HSE06 gives CaLiPb [#139] a V/N of 27.4 Å^3/atom. In the lab, CaLiPb (P-6m2) shows a volume of 25.73 Å³/atom (293 K, diffraction). N12 predicts that LiScSn2O6 [#146] (-2.4% uniaxial strain along [0001]) has a V/N of 11.2 Å^3/atom. MACE-MPA-0 (machine-learned potential) gives Hf6CNO [#149] a V/N of 15.6 Å^3/atom. LDA predicts that TaBrCl [#156] (remark: doubtful: the cells may be in different spin or electronic states, so their differences needn't come from the stated change) has a V/N of 19.4 Å^3/atom. vdW-DF3-opt2 predicts that HfScInAl [I4/mmm] has a V/N of 20.0 Å^3/atom. PET-MAD-S 1.6 (machine-learned potential) predicts that ScAuAg [#107] (-2% uniaxial strain along [110]) has a V/N of 18.3 Å^3/atom. LDA gives Al2BiSbO8 [#71] a V/N of 10.5 Å^3/atom. LDA predicts that Cd3ZnSTe3 [P3m1] has a V/N of 29.4 Å^3/atom. r2SCAN+D3(BJ) predicts that Hf2TiSe6 [#164] has a V/N of 24.1 Å^3/atom. HISS+SOC predicts that Rb2Ag2HfS4 [#21] has a V/N of 28.2 Å^3/atom. N12 gives NaYRuH6 [F-43m] a V/N of 9.1 Å^3/atom. vdW-DF-C09 gives BPS4 [#23] a V/N of 20.7 Å^3/atom. Experimentally, it has a volume of 22.15 Å³/atom (diffraction). vdW-DF3-opt2 gives Ag2CaGeCl6 [R3] a V/N of 24.7 Å^3/atom. rSCAN predicts that LaScRu [P4/nmm] has a V/N of 23.4 Å^3/atom. PET-OMat-S (machine-learned potential) gives Rb2SnCl2I4 [#12] a V/N of 42.1 Å^3/atom. PET-MAD-S 1.6 (machine-learned potential) gives CaAg2In [#225] (at 1.5 GPa) a V/N of 21.0 Å^3/atom. MACE-MPA-0 (machine-learned potential) gives Ti6Nb3NiPd2 [#65] a V/N of 16.4 Å^3/atom. SevenNet-l3i5 (machine-learned potential) gives CdZnSe2 [#160] (+1% biaxial strain in the (0001) plane) a V/N of 27.1 Å^3/atom. OFR2 gives HfTiAu2 [P4mm] a V/N of 17.7 Å^3/atom. LAK predicts that CaLuS2 [#123] has a V/N of 21.2 Å^3/atom. r2SCAN+rVV10 predicts that MgZn3TeS2Se [Amm2] has a V/N of 23.0 Å^3/atom. MACE-MPA-0 (machine-learned potential) predicts that CdCu2ZnO4 [#111] has a V/N of 12.1 Å^3/atom. PET-OMAD-S+D3(BJ) (machine-learned potential) gives KLaAg2I6 [R3] a V/N of 35.0 Å^3/atom. PBEsol gives antifluorite Mg2Ge a V/N of 21.4 Å^3/atom.